Simulation summary

D022 TiAl3 (I4/mmm), at 1.5 GPa
functional: PET-OMAD-S (machine-learned potential)
bulk elastic modulus: 107 GPa
measured: TiAl3 (I4/mmm) at ambient pressure: bulk modulus 97 GPa (ultrasonic pulse echo)

SiSn (P6̄m2), ε_biax = -2.4% in the (0001) plane, all other strains zero
functional: PBE0
calculated Eg (direct): 1.728 eV

GaBP₂ (P3m1), (0001) plane strained biaxially by +1%
functional: GGA-PBEsol
calculated Eg (direct): 0.904 eV

cubic BaF₂ (Fm3̄m)
functional: RPBE
remark: doubtful
hole effective mass (harmonic mean over directions): 4.275 mₑ

TiNbC (P3m1)
functional: PET-OMAD-S (machine-learned potential)
remark: doubtful: the cell is unstable against strain in DFT
elastic stiffness c44: 42.35 GPa
Poisson's ratio (Hill): 0.310
longitudinal sound velocity vl (polycrystalline): 6.378 km/s
aggregate shear-wave velocity VS: 3.349 km/s
Debye temperature from elastic constants: 470.5 K

smithsonite (ZnCO₃) (R3̄c)
functional: HSE06@PBE
calculated Eg: 5.8 eV

Ti₂Mg (P6₃/mmc)
functional: GGA-PBEsol
net spin moment: 0.2 μB/atom

MgGeO₃ ilmenite
functional: PET-OMAD-S (machine-learned potential)
elastic stiffness c44: 81.41 GPa
Poisson's ratio (Hill): 0.269
longitudinal sound velocity vl (polycrystalline): 7.815 km/s
aggregate shear-wave velocity VS: 4.394 km/s
Debye temperature from elastic constants: 680.3 K
measured: longitudinal speed of sound 7.97 km/s (ilmenite structure, polycrystal), transverse speed of sound 4.21 km/s (ilmenite structure, polycrystal)